DFT results

With DFT (PBEsol), we obtain for rhombohedral ScIn3O6 (R-3, rhombohedral) an electron band mass of 0.25 m0.
With TPSS, we obtain for monoclinic Al2Ga2NP3 (Cm, monoclinic) (biaxially strained by +2% in the (100) plane) (remark: doubtful) an electron band mass of 0.34 m0.
With hybrid DFT (HSE06), we obtain for tetragonal Zn2CdMgS4 (I-42m, tetragonal) (biaxially strained by +0.75% in the (001) plane) an electron band mass of 0.21 m0.
With r2SCAN+rVV10+SOC, we obtain for triclinic GeH3F2NOS (P-1, triclinic) (at 0.5 GPa) (remark: doubtful) an electron band mass of 0.78 m0.
When Bi2O2Se (I4/mmm) is measured, the electron mass is 0.37 m_e (along c). Calculations on tetragonal Bi2O2Se (bismuth oxyselenide) (I4/mmm, tetragonal) with PBEsol+D3(BJ) yield an electron band mass of 0.16 m0.
With LAK, we obtain for LiAlSiGeO6 (P2) (+1% biaxial strain in the (010) plane) (remark: doubtful: the cell isn't fully relaxed) an electron band mass of 0.51 m0.
With DFT (PBEsol), we obtain for cubic CaNaSb (F-43m, cubic) an electron band mass of 0.54 m0.
Calculations on orthorhombic Au3AsS4 (Pmn2_1, orthorhombic) with TPSS (remark: doubtful: the gap is so narrow that the bands may be inverted) yield an electron band mass of 1.13 m0.